r2SCAN meta-GGA predicts that c-BN has a volume of 6 Å³/atom. As measured, it has a volume of 5.91 Å³/atom (diffraction).
revTPSS predicts that cubic Ba₂TiZrO₆ in Fm3̄m (remark: doubtful: it includes the strain energy of another functional's geometry) has a formation energy of -3.2 eV/atom.
MACE-MPA-0 (machine-learned potential) predicts that monoclinic TaNbN₂ in C2 has a bulk modulus of 408 GPa.
DFT (PBE) predicts that monoclinic Hf₃NbN₄ in P2/m has a density of states within about 0.4 eV of the Fermi level of 0.347 states/eV per atom and an energy relative to the C2/m order with 42% unlike pairs of 12.41 meV/atom.
PET-OMat-S (machine-learned potential) predicts that orthorhombic SnWO₅ in Pmn2₁ (uniaxially strained by +3% along [100], zero transverse strain) (remark: doubtful) has an energy relative to the unstrained cell of 11.72 meV/atom and a uniaxial stress, positive in tension of 8.174 GPa.
DFT (PBE) gives Ag3Cu3Sn2 in R3m a density of 9.037 g/cm³, a mean distance to the nearest neighbour of 2.707 Å, a lattice constant a of 4.596 Å, a lattice constant c of 22.65 Å and a mean distance from the Ag site to its first shell of neighbours of 2.990 Å.
r2SCAN meta-GGA gives HgZn7SeTe7 in Pm (-1% uniaxial strain along [001]) a mean electron effective mass of 0.14 m_e.
r2SCAN+rVV10 gives monoclinic TiW₃ in P2/m a volume of 16 Å³/atom.
DFT (PBE) gives trigonal ZrWTaC₃ in P3m1 a density of states within about 0.2 eV of the Fermi level of 0.343 states/eV per atom.
HSE06 hybrid DFT gives cubic CeOSe in F4̄3m (constrained to the CeOS lattice) a calculated smallest direct gap of 2.489 eV.
DFT-LDA gives cubic CoGe in Pm3̄m (constrained to the RuGe lattice) a mean Fermi velocity of 3.362 10⁵ m/s and a largest spin moment on one atom of 0.752 μB.
r2SCAN meta-GGA gives orthorhombic Ge₄S₂SeTe in Pmmm a volume of 22 Å³/atom.
DFT-LDA predicts that tetragonal BiOCl in P4/nmm has a mean electron effective mass of 0.34 m_e.
r2SCAN meta-GGA predicts that niccolite (NiAs) has a density of states within about 0.2 eV of the Fermi level of 0.493 states/eV per atom and a mean Fermi velocity of 6.023 10⁵ m/s.
DFT (PBEsol) predicts that L10 TiGa has a lowest optical phonon at the zone centre (negative if imaginary) of 199.9 cm⁻¹.
PET-OMat-S (machine-learned potential) gives monoclinic TiPtNi₂Si₄ in Pm a shear modulus (Hill average) of 40.17 GPa, a Young's modulus (Hill average) of 110.6 GPa, a Poisson's ratio (Hill average) of 0.377, a longitudinal speed of sound in a polycrystal of 5.449 km/s, a transverse speed of sound in a polycrystal of 2.422 km/s and an elastic Debye temperature of 335.0 K.
vdW-DF2 gives trigonal Cd₈S₇Se in P3m1 a mean electron effective mass of 0.08 m_e.
DFT (PBEsol) gives cubic Au₂Zn in Fd3̄m (remark: without LO-TO splitting) a highest zone-center phonon frequency of 250 cm-1.
r2SCAN meta-GGA gives HgZnSeTe in R3m (-3% biaxial strain in the (10-10) plane) a volume of 28 Å³/atom.
DFT-LDA gives tetragonal SnSi₉ in I4̄ (remark: doubtful) a mean electron effective mass of 0.25 m_e.
DFT (PBE) gives rhombohedral CaNi₄O₈ in R3̄m a volume of 12 Å³/atom.
DFT (PBE) predicts that CoNi4Cu5 in P-6m2 (-1.5% biaxial strain in the (0001) plane) (remark: doubtful) has a volume of 11 Å³/atom.
DFT (PBE) predicts that YAlSe3 in P63/mmc (remark: doubtful: it includes the strain energy of another functional's geometry) has an energy relative to the Imma structure of -54.53 meV/atom.
GLLB-SC gives zincblende CdS in F4̄3m (+0.75% (110) biaxial strain) a calculated smallest direct gap of 2.288 eV. When unstrained CdS (zincblende, F-43m) is measured, the band gap is 2.4 eV (300 K, direct).
r2SCAN meta-GGA predicts that orthorhombic Nb₂TiVO₈ in Pmmm has a net magnetic moment of 0.2 μB/atom.
DFT (PBEsol) predicts that an isolated sheet of SnGeBi₄Te₈ (uniaxially strained in-plane by -1%, normal to a shortest lattice vector) has a calculated smallest direct gap of 0.472 eV.
RPBE predicts that NaRuO2 in R-3m has a net magnetic moment of 0.2 μB/atom.
optB88-vdW gives Cd4SSeTe2 in Pm (-1.2% biaxial strain in the (001) plane) an energy relative to the unstrained cell of 1.651 meV/atom and a mean in-plane stress, positive in tension of -0.679 GPa.
DFT (PBEsol) predicts that BaSrNbZrO6 in Pmmm (on the lattice of BaSrNbTiO6) has a density of states within about 0.2 eV of the Fermi level of 0.209 states/eV per atom.
PET-OMat-S (machine-learned potential) gives monoclinic Ru₂CoPdSi₈ in P2/m (remark: without LO-TO splitting) a highest zone-center phonon frequency of 374 cm-1.
DFT (PBE) predicts that Mg2GeSiO6 in Cc (+3.6% uniaxial strain along [010]) has a mean electron effective mass of 0.44 m_e.
DFT (PBEsol) gives Sn in Pm-3m a density of states within about 0.2 eV of the Fermi level of 0.558 states/eV per atom, a mean Fermi velocity of 13.34 10⁵ m/s, a shear modulus (Hill average) of 14.80 GPa, a Young's modulus (Hill average) of 40.72 GPa, an elastic constant C11 of 123.5 GPa and an elastic constant C12 of 20.41 GPa. In experiments on Sn (body-centred tetragonal, I41/amd), the Young's modulus is 55 GPa. In experiments on Sn (β, I41/amd), the shear modulus is 18.4 GPa (293 K).